compound & symmetry & system & experimental value & functional & remark & result \\
\hline
half-Heusler ScNiSb & F-43m & - & - & DFT (PBEsol) & - & Voigt–Reuss–Hill shear modulus 72.70 GPa; E_Hill 180.1 GPa; elastic constant C11 217.4 GPa; elastic constant C12 63.81 GPa; elastic constant C44 70.11 GPa \\
rock-salt TiN & Fm-3m & -1.2% uniaxial strain along [110] & - & MEAM (force field) & - & E_strain 2.165 meV atom⁻¹; uniaxial stress (tension positive) -6.106 GPa \\
chalcopyrite GaCuS2 & - & - & Debye temperature = 356 K (limit T to 0 K) & DFT (PBEsol) & - & elastic constant C33 119.4 GPa; elastic constant C44 52.41 GPa; VRH Poisson's ratio 0.310; polycrystalline longitudinal sound velocity 5.554 km s⁻¹; polycrystalline transverse sound velocity 2.911 km s⁻¹; elastic-constant Debye temperature TD 368.0 K \\
YLuCo6B4 & P6/mmm & - & - & DFT (PBEsol) & - & cell volume per atom 10.4 Å3/atom \\
GaP & - & at 1 GPa & GaP (F-43m) at ambient pressure: volume = 20.24 Å³/atom (diffraction) & DFT (PBEsol) & - & cell volume per atom 19.9 Å3/atom \\
B3 BeS & - & at 3 GPa & BeS (F-43m) at ambient pressure: band gap = 5.5 eV & GW (G₀W₀@PBE) & - & calculated VBM–CBM gap 4.36 eV \\
hexagonal Be & P6_3/mmc & at 10 GPa & - & DFT (PBE) & - & density of states N(E) averaged over approximately EF ± 0.2 eV 0.048 states/eV per atom \\
rhombohedral PtRu5 & R32 & - & - & DFT (PBEsol) & - & intrinsic resistivity at 300 K 12.7 uOhm cm \\
MgZn2O3 & I-4m2 & +3% uniaxial strain along [001] & MgZn2O3 (alloy, P63mc): band gap = 3.99 eV (film, optical transmission) & B3LYP & - & calculated VBM–CBM gap 3.54 eV \\
half-Heusler PtMgSb & - & - & - & PET-OMAD-S (machine-learned potential) & without LO-TO splitting & ω_max(Γ) 239 cm⁻¹ \\
tetragonal HfTiCO & P4/mmm & - & - & DFT (PBE) & - & density of states N(E) averaged over approximately EF ± 0.2 eV 0.398 states/eV per atom; mean magnitude of the group velocity on the Fermi surface 6.107 10⁵ m/s \\
cubic SnSi7 & P-43m & - & - & GFN1-xTB (tight binding) & - & mixing energy relative to Sn and Si in the Fd-3m structure 32.49 meV atom⁻¹ \\